Formula, Space group, Case, Theory, Remark, Result, expt.
ZnLaSi, "P6₃/mmc, #194", -, BLYP, -, density of states within about 0.2 eV of the Fermi energy 0.726 states/eV per atom, -
ordered Sn₀.₅Ge₀.₅SSe, "Cm, #8", "atomically thin sheet, 1-layer slab", DFT-LDA, -, hole conductivity effective mass (directional harmonic mean) 0.439 m_e, -
SrNbNO2, I4cm, -, TPSSh, -, theoretical E_g 2.2 eV, "SrNbNO2 (perovskite, I4/mcm): band gap 1.8 eV (powder, UV-vis diffuse reflectance spectroscopy)"
NiNbTa, "Fmmm, #69", "neutral Ni vacancy (V_Ni), simulation box of 36 atoms", HSE06 hybrid DFT, -, density of states within about 0.4 eV of the Fermi energy 0.735 states/eV per atom, -
SnFrAs (101̄0) surface, "P6₃mc, #186", 3.7 Å thick, HSE06 hybrid DFT, -, theoretical lowest direct bandgap 1.216 eV, -
Mo₄W₃Ta, "Pmmm, #47", "Re atom occupying a W lattice site (Re_W) (site 2 of 2), site fraction 1/12", DFT (PBEsol), -, substitution energy 0.1 eV, -
Cu₂SiSe₄, "I4̄2m, #121", "S atom occupying a Se lattice site (S_Se), site fraction 1/20", r2SCAN meta-GGA, -, "cell length a 5.427 Å; lattice constant c 10.42 Å; ⟨d_NN⟩ (dopant site, 3-fold coordination) 2.208 Å; ΔV/V (per-atom volumes) -0.752 %", -
NiSrGe₃, "I4mm, #107", -, rev-vdW-DF2, doubtful: it includes the strain energy of another functional's geometry, E_form -0.5 eV atom⁻¹, -
SnPd₆Te₂ (100) surface, "I4mm, #107", 8.0 Å thick, r2SCAN meta-GGA, -, surface energy γ 0.9 J/m^2, -
Co₂La, "P6/mmm, #191", "Ce atom occupying a La lattice site (Ce_La), site fraction 1/8", DFT-LDA, -, density of states within about 0.4 eV of the Fermi energy 1.289 states/eV per atom; spin polarisation near the Fermi level -46.62 %; net spin magnetic moment per cell 8.491 μB; max. atomic spin moment m_s 0.655 μB, -
Ni₂CoMo₃Si₃ (100) surface, "Imm2, #44", 3.7 Å thick, HSE12, doubtful: it includes the strain energy of another functional's geometry, surface energy γ 1.8 J/m^2, -
Sc6P2Te3S, P-1, -, DFT (PBEsol), -, density of states within about 0.4 eV of the Fermi energy 0.440 states/eV per atom, -